DFT results

diamond-cubic Ge (space group Fd-3m) was studied in GGA-PBEsol, where its bulk modulus equals 68 GPa. Experiment gives it a bulk modulus of 77.2 GPa (diamond, 298 K).
B2 ScAg (space group Pm-3m, No. 221) was studied in PBE+D2, where its bulk modulus equals 82 GPa.
In2Te5 (space group I4/m, No. 87) was studied in RPBE, where its bulk modulus equals 7 GPa.
Within GGA-PBE, Hf4CN3 (space group Pm-3m) is found to have a bulk modulus of 265 GPa.
ordered Zr0.5Hf0.5O2 (space group Cmmm, No. 65) was studied in GGA-PBE, where its bulk modulus equals 207 GPa.
ScPb2NbO6 (space group Amm2, No. 38) was studied in MACE-MPA-0 (machine-learned potential), where its bulk modulus equals 93 GPa.
Within SevenNet-0 (machine-learned potential), Hf3Au4 (space group R-3, No. 148) is found to have a bulk modulus of 153 GPa.
Within GGA-PBEsol, ZrNiGe (space group F-43m) (on the lattice of TiNiGe) is found to have a bulk modulus of 250 GPa.
Ga5AlN6 (space group R3, No. 146) was studied in r2SCAN meta-GGA, where its bulk modulus equals 200 GPa.
Within MACE-MPA-0+D3(BJ) (machine-learned potential), SiSSe (space group P3m1, No. 156) (constrained to the GeSSe lattice) is found to have a bulk modulus of 30 GPa.
Ag2CoSn (space group Pm) was studied in MACE-MPA-0 (machine-learned potential), where its bulk modulus equals 77 GPa.
Within Stillinger-Weber (force field), Zn2SSe (space group P-4m2) is found to have a bulk modulus of 84 GPa.
Ni (space group Fm-3m) was studied in r2SCAN meta-GGA, where its bulk modulus equals 215 GPa. When it is measured, the bulk modulus is 190 GPa (adiabatic).
Si2P2O (space group Cmc21, No. 36) was studied in SevenNet-0+D3(BJ) (machine-learned potential), where its bulk modulus equals 37 GPa.
Within r2SCAN meta-GGA, rock-salt ZrN (space group Fm-3m, No. 225) is found to have a bulk modulus of 264 GPa. Measurements on it find a bulk modulus of 248 GPa.
CaInCo2Al8 (space group Cmmm, No. 65) was studied in MACE-MPA-0 (machine-learned potential), where its bulk modulus equals 78 GPa.
Al3SbAs2 (space group I-4m2) was studied in GGA-PBEsol, where its bulk modulus equals 65 GPa.
Within MACE-MPA-0 (machine-learned potential), ordered SnSe0.2Te0.8 (space group I4/mmm, No. 139) is found to have a bulk modulus of 38 GPa.
ZnSiCl6 (space group R-3, No. 148) was studied in GGA-PBE, where its bulk modulus equals 31 GPa.
Within PET-MAD-S 1.6 (machine-learned potential), LiAgCl2 (space group R-3m, No. 166) is found to have a bulk modulus of 39 GPa.
LiAg7 (space group Fm-3m) was studied in DFT-LDA, where its bulk modulus equals 120 GPa.
Mo3TlN (space group Pm-3m) was studied in GGA-PBE, where its bulk modulus equals 229 GPa.
Within SevenNet-l3i5 (machine-learned potential), ordered Ta0.5Nb0.5C (space group Pmma, No. 51) (constrained to the TaNbN2 lattice) is found to have a bulk modulus of 349 GPa.
Within PET-OMAD-S (machine-learned potential), Ta3MoS6 (space group R3, No. 146) is found to have a bulk modulus of 146 GPa.
Ba2CoWO6 (space group Fm-3m, No. 225) was studied in GGA-PBEsol, where its bulk modulus equals 149 GPa.
Within GGA-PBEsol, ZrOSe (space group P4/nmm) is found to have a bulk modulus of 160 GPa.
ordered W0.5Mo0.5 (space group Cmme, No. 67) was studied in r2SCAN meta-GGA, where its bulk modulus equals 296 GPa.
Hf3ZrCN3 (space group R3m, No. 160) was studied in PET-OMat-S (machine-learned potential), where its bulk modulus equals 238 GPa.
CsW2S6 (space group Fd-3m, No. 227) was studied in PET-OMAD-S (machine-learned potential), where its bulk modulus equals 59 GPa.
Within GGA-PBEsol, ordered Ca0.75Sr0.25 (space group Pm-3m, No. 221) is found to have a bulk modulus of 16 GPa.
Within GGA-PBE, InP (space group P63mc, No. 186) (constrained to the InAs lattice) is found to have a bulk modulus of 33 GPa. Experimentally, unstrained InP (F-43m) has a bulk modulus of 71 GPa (from measured elastic constants).
Within PET-MAD-S 1.6 (machine-learned potential), HfC (space group Fm-3m, No. 225) (constrained to the TaC lattice) is found to have a bulk modulus of 335 GPa. In the lab, unstrained HfC (Fm-3m) shows a bulk modulus of 241 GPa (298 K).